Simulation summary

## GdAg3B (Pm-3m, no. 221), in the unit cell of GdRh3B
PBEsol results
remark: doubtful
mean density of states in a window of roughly ±0.2 eV centred on EF: 0.555 states/eV per atom
spin polarization near the Fermi level: -18.63 %

## rock-salt ZrN (Fm-3m), -1.6% uniaxial strain along [110]
SevenNet-l3i5 (machine-learned potential) results
ΔE vs. the undeformed cell: 2.835 meV atom⁻¹
applied uniaxial stress (σ > 0 for tension): -4.651 GPa

## NbNiSi (F-43m, no. 216)
PBE results
C44: 74.63 GPa
Poisson's ratio (Voigt–Reuss–Hill average): 0.325
speed of sound (longitudinal, polycrystalline): 6.417 km s⁻¹
isotropic aggregate VS: 3.271 km s⁻¹
Debye characteristic temperature from elastic data: 440.6 K

## Pd2PtCo3O6 (C2/m, no. 12)
r2SCAN results
mean density of states in a window of roughly ±0.4 eV centred on EF: 0.158 states/eV per atom

## rock-salt indium nitride (Fm-3m, no. 225)
PBEsol results
unit-cell edge length a: 4.650 Å
ρ_calc: 8.510 g/cc
nearest-neighbor distance averaged over all atoms: 2.325 Å
lab value: InN (wurtzite, P63mc): density = 6.91 g/cm³ (X-ray)

## SrRu2NbO6 (Fm-3m, no. 225)
PBEsol results
ρ_calc: 6.940 g/cc
nearest-neighbor distance averaged over all atoms: 2.087 Å
unit-cell edge length a: 7.709 Å
average distance from the Nb site to its 12 nearest neighbors: 2.726 Å

## silicon (C2/m, no. 12), +2.4% uniaxial deformation along [100]
GFN1-xTB (tight binding) results
remark: without LO-TO splitting
maximum zone-center phonon frequency (no LO-TO splitting): 460 1/cm
lab value: unstrained Si (diamond cubic, Fd-3m): highest zone-centre phonon = 520 cm⁻¹ (single crystal, micro-Raman)

## Y2AlN3 (P-3m1, no. 164), pressure: 3 GPa
r2SCAN results
computed bandgap energy: 0.88 eV

## MgHgZnTe3 (Cm), on the lattice of CdHgZnTe3
r2SCAN results
electron band mass: 0.11 m_e

## wurtzite CdS (P63mc), -0.8% biaxial strain in the (0001) plane
PET-MAD-S 1.6+D3(BJ) (machine-learned potential) results
volume: 24.8 A^3/atom
lab value: unstrained CdS (P63mc): volume = 25.12 Å³/atom (diffraction)

## TaNbP2 (Pmm2)
SCAN results
mean density of states in a window of roughly ±0.2 eV centred on EF: 0.169 states/eV per atom

## Ge2VSbTe5 (P3m1, no. 156), (0001)-plane biaxial strain: -0.75%
LDA results
mean density of states in a window of roughly ±0.2 eV centred on EF: 0.460 states/eV per atom
spin polarization near the Fermi level: 93.68 %
maximum site-projected spin moment: 1.978 μB